Calculated properties

| compound | space group | system | method | remark | result | measured |
|---|---|---|---|---|---|---|
| TiMoRu6 | P4/mmm | - | PBEsol | - | formation energy per atom -0.09 eV atom⁻¹ | - |
| O4SnZr | I4_1md, no. 109 | - | evGW0@r²SCAN | - | theoretical minimum direct band gap 4.351 eV | - |
| OsSSb | P2_1/c, no. 14 | - | r²SCAN | - | average Os-site bond length (3 nearest neighbors) 2.364 Å | - |
| InNi2Pd | P4/mmm, no. 123 | - | r²SCAN | - | theoretical VBM–CBM gap 0.00 eV | - |
| SnGe | C2/m | at 6 GPa | PBEsol | without LO-TO splitting | highest phonon wavenumber at q = 0 (without LO–TO splitting) 297 cm-1 | - |
| CuNTi2Zr | P4/mmm, no. 123 | - | vdW-DF3-opt2 | - | volume 14.5 Å³ per atom | - |
| Br3CsPb | R-3c, no. 167 | - | r²SCAN | - | volume 41.0 Å³ per atom | Br3CsPb (Pnma): volume = 39.83 Å³/atom (diffraction) |
| MgSiO3 | C2/m | +0.8% biaxial strain in the (001) plane | PET-OMAD-S+D3(BJ) (machine-learned potential) | - | lattice thermal conductivity at room temperature, averaged over x, y and z 27.30 W/(m K); directionally averaged lattice thermal conductivity at room temperature without isotope scattering 27.91 W/(m K) | unstrained MgSiO3 (enstatite, Pbca): thermal conductivity = 4.5 W/(m K) (298 K, average of literature measurements, mostly 20-35 C) |
| CaGeMg | P4/nmm, no. 129 | - | r²SCAN | - | lattice parameter a 4.400 Å; c 7.311 Å; theoretical density 3.215 g/cm3; average nearest-neighbor distance 2.881 Å | - |
| Cu2InGaSe2S2 | Fmm2 | -1.5% uniaxial strain along [010] | r²SCAN | - | min. optical phonon freq. at Γ (imag. as negative) 61.33 cm-1 | - |
| AsGa2In2P3 | C2, no. 5 | - | r²SCANh | - | theoretical VBM–CBM gap 1.73 eV | - |
| chalcopyrite LiInS2 | I-42d | - | r²SCAN | - | theoretical density 3.380 g/cm3; average nearest-neighbor distance 2.448 Å; lattice parameter a 5.704 Å; c 11.23 Å; average Li-site bond length (4 nearest neighbors) 2.440 Å | LiInS2 (orthorhombic, Pna21): density = 3.54 g/cm³ |
| BeO2Rb2 | I4/mmm, no. 139 | with the lattice vectors of K2BeO2 | HSE06 | - | theoretical minimum direct band gap 4.454 eV | - |
| InLi2Na3O4 | C2, no. 5 | - | PBEsol | - | formation energy per atom -1.44 eV atom⁻¹ | - |
| O2Zn | Pa-3, no. 205 | - | MS2 | doubtful: it includes the strain energy of another functional's geometry | formation energy per atom -0.76 eV atom⁻¹ | formation enthalpy = -300 kJ/mol |
| GaSiTi | Cmcm, no. 63 | - | PET-OMAD-S (machine-learned potential) | - | min. optical phonon freq. at Γ (imag. as negative) 108.2 cm-1 | - |